SOGGA gives BaAg2IrF8 (P2/m, monoclinic) (+4.5% isotropic strain within the (100) plane) a density of states within about 0.4 eV of the Fermi level of 0.442 states/eV per atom, a spin polarisation near the Fermi level of -44.85 % and a largest spin moment on one atom of 0.653 μB.

HSE06+D3(BJ) gives Zr5S2Se4Te4 (P3m1) (on the lattice of Pt5S2Se4Te4) a density of states within about 0.4 eV of the Fermi level of 0.185 states/eV per atom.

DFT-LDA gives Be8HfNb3 (Fmmm) a density of states within about 0.4 eV of the Fermi level of 0.427 states/eV per atom.

DFT (PBEsol) predicts that La2NiSi3 (P-62m, hexagonal) has a density of states within about 0.4 eV of the Fermi level of 0.481 states/eV per atom.

HSE06 hybrid DFT gives CrBiTe2 (R-3m) (at 1.5 GPa) a density of states within about 0.4 eV of the Fermi level of 0.228 states/eV per atom and a largest spin moment on one atom of 3.166 μB.

DFT (PBEsol) gives TiCo6Ge6 (P6/mmm, hexagonal) (-2.25% strain along the [0001] axis, no transverse cell relaxation) a density of states within about 0.4 eV of the Fermi level of 0.716 states/eV per atom, an energy relative to the unstrained cell of 8.770 meV/atom and a uniaxial stress, positive in tension of -10.46 GPa.

DFT (PBEsol) gives Hf6TiMnPd4 (I4mm, tetragonal) (+1.5% shear deformation between [110] and [001]) (remark: not the ground state) a density of states within about 0.4 eV of the Fermi level of 0.809 states/eV per atom, a spin polarisation near the Fermi level of 9.22 %, a largest spin moment on one atom of 3.061 μB, an energy relative to the unstrained cell of 0.706 meV/atom and a shear stress of 0.914 GPa.

DFT-LDA gives VZrPt2S8 (P3m1, trigonal) (under 0.5 GPa pressure) a density of states within about 0.4 eV of the Fermi level of 0.311 states/eV per atom, a spin polarisation near the Fermi level of 56.09 % and a largest spin moment on one atom of 1.244 μB.

r2SCAN meta-GGA gives Ir2In5 (C2/c, monoclinic) a density of states within about 0.4 eV of the Fermi level of 0.263 states/eV per atom, a shear modulus (Hill average) of 35.05 GPa, a Young's modulus (Hill average) of 94.51 GPa, a Poisson's ratio (Hill average) of 0.348, a longitudinal speed of sound in a polycrystal of 3.696 km/s and a transverse speed of sound in a polycrystal of 1.785 km/s.

r2SCAN-L gives MnFe2Si (P4/mmm, tetragonal) (moments aligned in the same direction) a density of states within about 0.4 eV of the Fermi level of 0.628 states/eV per atom, a spin polarisation near the Fermi level of 67.82 % and a largest spin moment on one atom of 2.735 μB.

HSE12+SOC gives TiCu3Al2 (P63/mmc, hexagonal) a density of states within about 0.4 eV of the Fermi level of 0.332 states/eV per atom.

r2SCAN meta-GGA gives Ti3Mo5 (Pbam, orthorhombic) a density of states within about 0.4 eV of the Fermi level of 0.888 states/eV per atom and an energy relative to the Cmmm structure of 34.13 meV/atom.

r2SCAN meta-GGA predicts that PtNi3S6 (R-3) (R-3 order with 50% unlike pairs) has a density of states within about 0.4 eV of the Fermi level of 0.543 states/eV per atom and an energy relative to the R3 order of -1.424 meV/atom.

r2SCAN meta-GGA gives LaNbVSi2C (P4/mmm, tetragonal) a density of states within about 0.4 eV of the Fermi level of 0.536 states/eV per atom.

DFT (PBEsol) predicts that Ca2YFe3O8 (P4/mmm) has a density of states within about 0.4 eV of the Fermi level of 0.382 states/eV per atom, a spin polarisation near the Fermi level of -55.34 % and a largest spin moment on one atom of 2.858 μB.

r2SCAN meta-GGA gives FeCo10Ni (Pmm2, orthorhombic) (under 15 GPa pressure) a density of states within about 0.4 eV of the Fermi level of 0.743 states/eV per atom, a spin polarisation near the Fermi level of -65.60 % and a largest spin moment on one atom of 2.629 μB.

SCAN+rVV10 gives Nb7C2N5 (Immm, orthorhombic) (+2% (010) biaxial strain, out-of-plane dimension fixed) a density of states within about 0.4 eV of the Fermi level of 0.421 states/eV per atom.

DFT (PBEsol) predicts that PdF2-type CoF2 (moments aligned in the same direction) has a density of states within about 0.4 eV of the Fermi level of 1.158 states/eV per atom, a spin polarisation near the Fermi level of -99.55 % and a largest spin moment on one atom of 2.673 μB. Experiment gives CoF2 (P42/mnm) an ordered moment of 2.57 μB (for Co, at a low temperature).

DFT (PBEsol) gives mu-Nb7Co6 (-1% uniaxial deformation along [1-100]) a density of states within about 0.4 eV of the Fermi level of 1.076 states/eV per atom, an energy relative to the unstrained cell of 1.582 meV/atom and a uniaxial stress, positive in tension of -3.189 GPa.

r2SCAN meta-GGA predicts that Sc6SnGeS4 (C2/m, monoclinic) (+1% uniaxial deformation along [010]) has a density of states within about 0.4 eV of the Fermi level of 0.503 states/eV per atom, an energy relative to the unstrained cell of 0.648 meV/atom and a uniaxial stress, positive in tension of 0.976 GPa.

DFT (PBEsol) gives tetragonal ZnV2O4 (under 4 GPa pressure) a density of states within about 0.4 eV of the Fermi level of 0.603 states/eV per atom and a largest spin moment on one atom of 1.510 μB. When ZnV2O4 (I41/amd) at ambient pressure is measured, the ordered moment is 0.65 μB (for V, 1.8 K, neutron powder diffraction).

r2SCAN meta-GGA gives Rh2Pt4In7Sn (Pm, monoclinic) (-0.8% uniaxial deformation along [100]) a density of states within about 0.4 eV of the Fermi level of 0.458 states/eV per atom, an energy relative to the unstrained cell of 0.183 meV/atom and a uniaxial stress, positive in tension of -0.252 GPa.

r2SCAN meta-GGA predicts that GaB5N3Sb3 (Cm, monoclinic) has a density of states within about 0.4 eV of the Fermi level of 0.144 states/eV per atom.

r2SCAN meta-GGA gives Zr3NbGa2C2 (P-6m2, hexagonal) a density of states within about 0.4 eV of the Fermi level of 0.343 states/eV per atom and an energy relative to the P3m1 order of 0.248 meV/atom.

DFT (PBEsol) predicts that Fe6IrPdAl8 (I4/mmm, tetragonal) has a density of states within about 0.4 eV of the Fermi level of 0.853 states/eV per atom, a spin polarisation near the Fermi level of -48.48 %, a largest spin moment on one atom of 0.797 μB and an orbital moment of the most magnetic element of 0.033 μB.

DFT-LDA gives Mo3RuIrPt (Amm2, orthorhombic) (-1.2% uniaxial deformation along [001]) a density of states within about 0.4 eV of the Fermi level of 0.797 states/eV per atom.

r2SCAN meta-GGA predicts that ZrCo2Ge3 (I4/mmm) (-3% biaxial strain in the (001) plane) has a density of states within about 0.4 eV of the Fermi level of 0.591 states/eV per atom, an energy relative to the unstrained cell of 21.50 meV/atom and a mean in-plane stress, positive in tension of -7.273 GPa.

DFT (PBEsol) predicts that HfZrW4Mo2C6 (Pm, monoclinic) has a density of states within about 0.4 eV of the Fermi level of 0.412 states/eV per atom.

rev-vdW-DF2 gives SnPt3Te8 (C2/m, monoclinic) a density of states within about 0.4 eV of the Fermi level of 0.398 states/eV per atom.

DFT (PBEsol) gives Sr2TiRuO6 (P4/mmm) (P4/mmm order with 67% unlike pairs) a density of states within about 0.4 eV of the Fermi level of 0.358 states/eV per atom.

r2SCAN meta-GGA predicts that Cu3Te6BrCl2 (P1, triclinic) has a density of states within about 0.4 eV of the Fermi level of 0.251 states/eV per atom.

DFT (PBEsol) predicts that RuIr3O8 (Immm, orthorhombic) (-3% isotropic strain within the (100) plane) has a density of states within about 0.4 eV of the Fermi level of 0.442 states/eV per atom, an energy relative to the unstrained cell of 30.56 meV/atom and a mean in-plane stress, positive in tension of -16.03 GPa.